DFT results

crystal  symmetry  case  theory  remark  highest optical phonon frequency at Γ [1/cm]  experiment
C22F14  C2/m  -  HSE06+D3  without LO-TO splitting  2350  -
monoclinic C$_{3}$H$_{6}$N$_{8}$O  P2$_{1}$/c, monoclinic  at p = 1 GPa  rVV10  without LO-TO splitting  3293  -
BaRhIrSn2  P4/nmm  -  SevenNet-l3i5 (machine-learned potential)  without LO-TO splitting  156  -
Pt5Cu  P-62m  -  MACE-MPA-0 (machine-learned potential)  without LO-TO splitting  165  -
cubic TiV$_{2}$Mn  Fm$\bar{3}$m, cubic  -  MACE-MPA-0 (machine-learned potential)  without LO-TO splitting  264  -
rhombohedral Al$_{7}$As$_{3}$Sb$_{4}$  R3, rhombohedral  -  PET-MAD-S 1.6 (machine-learned potential)  without LO-TO splitting  337  -
CoNiAl2  Fm-3m  -  EAM (force field)  without LO-TO splitting  283  -
orthorhombic In$_{3}$GaTe$_{2}$S$_{2}$  F222, orthorhombic  -  PBEsol  without LO-TO splitting  300  -
V2Mn2FeAl  Cmcm  -  PET-OMat-S (machine-learned potential)  without LO-TO splitting  498  -
InN  -  -  PBEsol  without LO-TO splitting  561  InN (F-43m): highest zone-centre phonon = 457 cm⁻¹ (film, Raman scattering)
tetragonal FePtAl$_{2}$  P4/mmm, tetragonal  -  HSE12s  without LO-TO splitting  473  -
rhombohedral V$_{9}$Cr$_{4}$  R$\bar{3}$m, rhombohedral  -  PBEsol  without LO-TO splitting  436  -
zinc-blende HgSe  F$\bar{4}$3m, cubic  lattice parameters set to CdSe values  r2SCAN  without LO-TO splitting  124  unstrained HgSe (F-43m): highest zone-centre phonon = 133 cm⁻¹ (90 K, Raman scattering)
monoclinic TiCrPd$_{4}$  C2/m, monoclinic  -  MACE-MPA-0 (machine-learned potential)  not the ground state; without LO-TO splitting  205  -
rhombohedral MnAlO$_{3}$  R$\bar{3}$, rhombohedral  -  SevenNet-0 (machine-learned potential)  not the ground state; without LO-TO splitting  539  -
orthorhombic CaPdSn$_{4}$  Cmcm, orthorhombic  -  PET-OMat-S (machine-learned potential)  without LO-TO splitting  163  -
orthorhombic Sr$_{2}$LiAgIn$_{4}$Pb$_{2}$  Amm2, orthorhombic  -  PET-OMat-S (machine-learned potential)  without LO-TO splitting  398  -
monoclinic C$_{12}$H$_{12}$O$_{4}$  C2/m, monoclinic  at p = 4.5 GPa  r2SCAN+D3(BJ)  without LO-TO splitting  3266  -
trigonal CsAgGeF$_{6}$  P312, trigonal  -  PBEsol+D3  without LO-TO splitting  575  -
cubic IrNi$_{7}$  Fm$\bar{3}$m, cubic  -  MACE-MPA-0 (machine-learned potential)  without LO-TO splitting  266  -
tetragonal Fe$_{2}$AuCo$_{2}$NiGa$_{2}$  P$\bar{4}$m2, tetragonal  -  SevenNet-l3i5 (machine-learned potential)  without LO-TO splitting  262  -
tetragonal Na$_{2}$InH$_{5}$  P4/mmm, tetragonal  -  r2SCAN  without LO-TO splitting  1769  -
trigonal NiAgCu$_{2}$Al$_{6}$  P3m1, trigonal  -  PBEsol  without LO-TO splitting  369  -
orthorhombic W$_{2}$RuPt  Pmmm, orthorhombic  -  PBEsol  without LO-TO splitting  225  -
rhombohedral La$_{2}$OSeF$_{2}$  R$\bar{3}$m, rhombohedral  -  SevenNet-0 (machine-learned potential)  without LO-TO splitting  462  -
hexagonal SrAu$_{3}$Ga$_{2}$  P6/mmm, hexagonal  -  PET-OMat-S (machine-learned potential)  without LO-TO splitting  180  -
trigonal Ba$_{3}$CaGe$_{2}$O$_{8}$  P$\bar{3}$m1, trigonal  -  rigid-ion Morse (force field)  without LO-TO splitting  911  -
cubic Mg$_{2}$Y$_{6}$N  Fm$\bar{3}$m, cubic  -  PBEsol  without LO-TO splitting  343  -
PdCoCu4  Pmmm  -  SevenNet-l3i5 (machine-learned potential)  without LO-TO splitting  284  -
tetragonal Co$_{2}$IrNi$_{3}$Ga$_{2}$  P$\bar{4}$m2, tetragonal  -  PBEsol  without LO-TO splitting  271  -
tetragonal Mg$_{3}$BN$_{3}$  P4/mmm, tetragonal  +1.5% (100) biaxial strain, out-of-plane dimension fixed  HSE06  without LO-TO splitting  1770  -
monoclinic NbW$_{4}$Mo$_{2}$  Cm, monoclinic  -  SevenNet-0 (machine-learned potential)  without LO-TO splitting  185  -